Simulation summary

According to r2SCAN+D3(BJ), vanadium(V) fluoride (VF₅) (Cc, #9) (pressure: 1 GPa) (remark: without LO-TO splitting) has a maximum zone-center phonon frequency (no LO-TO splitting) of 847 cm⁻¹.

According to MACE-MPA-0 (machine-learned potential), Hf3ZrSn2C2 (P3m1) (remark: without LO-TO splitting) has a maximum zone-center phonon frequency (no LO-TO splitting) of 465 cm⁻¹.

Experiment gives BaF2 (Fm-3m) a highest zone-centre phonon of 240.9 cm⁻¹ (fluorite, single crystal, 300 K, Raman spectroscopy). At the PBEsol level, cubic BaF2 (Fm-3m) (started as C2/m) (remark: without LO-TO splitting) shows a maximum zone-center phonon frequency (no LO-TO splitting) of 242 cm⁻¹.

According to PBEsol, Zn₂CuTi₃ (P4/mmm, #123) (remark: without LO-TO splitting) has a maximum zone-center phonon frequency (no LO-TO splitting) of 245 cm⁻¹.

According to r2SCAN, GaSc₂N₃ (I4/mmm, #139) (pressure: 6 GPa) (remark: without LO-TO splitting) has a maximum zone-center phonon frequency (no LO-TO splitting) of 694 cm⁻¹.

At the PET-OMAD-S (machine-learned potential) level, InRh₂Mg (Fm-3m, #225) (remark: without LO-TO splitting) shows a maximum zone-center phonon frequency (no LO-TO splitting) of 282 cm⁻¹.

According to rVV10, Zr₂HfSe₃Te₃ (P3m1, #156) (remark: without LO-TO splitting) has a maximum zone-center phonon frequency (no LO-TO splitting) of 229 cm⁻¹.

At the PBEsol level, Bi₂CdSr₂ (Cmc2₁, #36) (remark: without LO-TO splitting) shows a maximum zone-center phonon frequency (no LO-TO splitting) of 146 cm⁻¹.

At the PBEsol level, plumbous oxide (PbO) (P4₂/mnm, #136) (remark: without LO-TO splitting) shows a maximum zone-center phonon frequency (no LO-TO splitting) of 258 cm⁻¹.

According to PBEsol, TaHf₃C₄ (I4/mmm, #139) (remark: without LO-TO splitting) has a maximum zone-center phonon frequency (no LO-TO splitting) of 659 cm⁻¹.

At the PBEsol level, HfMgSiO₅ (Cc, #9) (pressure: 12 GPa) (remark: without LO-TO splitting) shows a maximum zone-center phonon frequency (no LO-TO splitting) of 1030 cm⁻¹.

At the r2SCAN level, Na3LuBrCl5 (P1) (remark: without LO-TO splitting) shows a maximum zone-center phonon frequency (no LO-TO splitting) of 269 cm⁻¹.

According to PET-MAD-S 1.6 (machine-learned potential), ordered In₀.₅Ga₁.₅NAs (R3m, #160) (remark: without LO-TO splitting) has a maximum zone-center phonon frequency (no LO-TO splitting) of 575 cm⁻¹.

At the r2SCAN level, Ni₂PtFe (P4/mmm, #123) (remark: without LO-TO splitting) shows a maximum zone-center phonon frequency (no LO-TO splitting) of 250 cm⁻¹.

According to r2SCAN, Cd₂Cu₂Ba₂S₅ (C2/m, #12) (uniaxial [001] strain of +2%, laterally clamped) (remark: without LO-TO splitting) has a maximum zone-center phonon frequency (no LO-TO splitting) of 293 cm⁻¹.

According to PBEsol, NbHfCa₂Sb₄ (P2/m, #10) (remark: without LO-TO splitting) has a maximum zone-center phonon frequency (no LO-TO splitting) of 212 cm⁻¹.

According to PBEsol, dimanganese arsenide (Mn₂As) (P4/nmm, #129) (constrained to the Mn₂Sb lattice) (remark: without LO-TO splitting) has a maximum zone-center phonon frequency (no LO-TO splitting) of 255 cm⁻¹.

At the PET-OMat-S (machine-learned potential) level, SnAu₃CaGe (P-6m2, #187) (remark: without LO-TO splitting) shows a maximum zone-center phonon frequency (no LO-TO splitting) of 157 cm⁻¹.

According to PBEsol, Co2Si (Fm-3m) (-1% biaxial strain in the (001) plane) (remark: without LO-TO splitting) has a maximum zone-center phonon frequency (no LO-TO splitting) of 443 cm⁻¹.

According to AM05, MgAs₂O₆ (P-31m, #162) (-2.4% axial strain in the [11-20] direction) (remark: without LO-TO splitting) has a maximum zone-center phonon frequency (no LO-TO splitting) of 743 cm⁻¹.

According to PBEsol, ordered V₂Si₀.₅Sn₀.₅C (P-6m2, #187) (remark: without LO-TO splitting) has a maximum zone-center phonon frequency (no LO-TO splitting) of 684 cm⁻¹.

According to PBEsol, PdGa (Pnma) (remark: without LO-TO splitting) has a maximum zone-center phonon frequency (no LO-TO splitting) of 222 cm⁻¹.

According to PBEsol, Ta3NbW4 (P4/mmm) (remark: without LO-TO splitting) has a maximum zone-center phonon frequency (no LO-TO splitting) of 245 cm⁻¹.

According to r2SCAN, ScAuF6 (R-3) (remark: without LO-TO splitting) has a maximum zone-center phonon frequency (no LO-TO splitting) of 568 cm⁻¹.

According to PBEsol, ordered Si₀.₅Sn₀.₅ (P6₃mc, #186) (-1% (0001) biaxial strain) (remark: without LO-TO splitting) has a maximum zone-center phonon frequency (no LO-TO splitting) of 351 cm⁻¹.

According to r2SCAN, VIr2Rh (P4/mmm) (-2% biaxial strain in the (110) plane) (remark: without LO-TO splitting) has a maximum zone-center phonon frequency (no LO-TO splitting) of 242 cm⁻¹.

At the r2SCAN level, AlB2P2As (Imm2) (+1% biaxial strain in the (100) plane) (remark: without LO-TO splitting) shows a maximum zone-center phonon frequency (no LO-TO splitting) of 702 cm⁻¹.

At the PBEsol level, PNO (I212121) (remark: without LO-TO splitting) shows a maximum zone-center phonon frequency (no LO-TO splitting) of 1255 cm⁻¹.

According to WC, AgAuSn2 (P4/mmm) (on the lattice of AgInSn2) (remark: without LO-TO splitting) has a maximum zone-center phonon frequency (no LO-TO splitting) of 77 cm⁻¹.

According to r2SCAN, GaAl₂Zn₆V₃ (C2/m, #12) (-1.5% (001) biaxial strain) (remark: without LO-TO splitting) has a maximum zone-center phonon frequency (no LO-TO splitting) of 379 cm⁻¹.

According to r2SCAN, ditantalum silicide (Ta₂Si) (P-3m1, #164) (-2% (10-10) biaxial strain) (remark: without LO-TO splitting) has a maximum zone-center phonon frequency (no LO-TO splitting) of 438 cm⁻¹.

According to HSE06, MoNi5 (Cmmm) (remark: without LO-TO splitting) has a maximum zone-center phonon frequency (no LO-TO splitting) of 275 cm⁻¹.